DFT results

r²SCAN gives Te2SeSO8 [Cm] a V/N of 15 A^3/atom.
r2SCAN+rVV10 gives Rh₂Ga₂Ge [P-3m1, No. 164] a V/N of 15 A^3/atom.
GFN1-xTB (tight binding) predicts that InN (-1.5% uniaxial strain along [1-100]) has a V/N of 17 A^3/atom. When unstrained InN (P63mc) is measured, the volume is 15.39 Å³/atom (diffraction).
HSE gives NbMoN [P4/nmm, No. 129] a V/N of 12 A^3/atom.
r2SCAN+D4 predicts that Mg₃CdS₄ [P-43m, No. 215] has a V/N of 23 A^3/atom.
GGA-PBEsol predicts that CaBi₂S₄ [C2/m, No. 12] has a V/N of 27 A^3/atom.
LDA gives Ta₂NiIrPt₂Zn₂ [C222, No. 21] (+1.6% biaxial strain in the (001) plane) a V/N of 14 A^3/atom.
r²SCAN gives KAlSiO4 [I-4] a V/N of 15 A^3/atom. Experiment gives KAlSiO4 (P63) a volume of 14.35 Å³/atom (diffraction).
HSE gives CuHg₂InSe₄ [I-4, No. 82] (+1% biaxial strain in the (001) plane) a V/N of 27 A^3/atom.
LDA gives ZrAuIn [F-43m, No. 216] a V/N of 21 A^3/atom.
PET-OMat-S (machine-learned potential) predicts that Ta₄NbMo₂ [Cmmm, No. 65] has a V/N of 18 A^3/atom.
LDA predicts that Sc₃Sb₂Te [P-3m1, No. 164] has a V/N of 24 A^3/atom.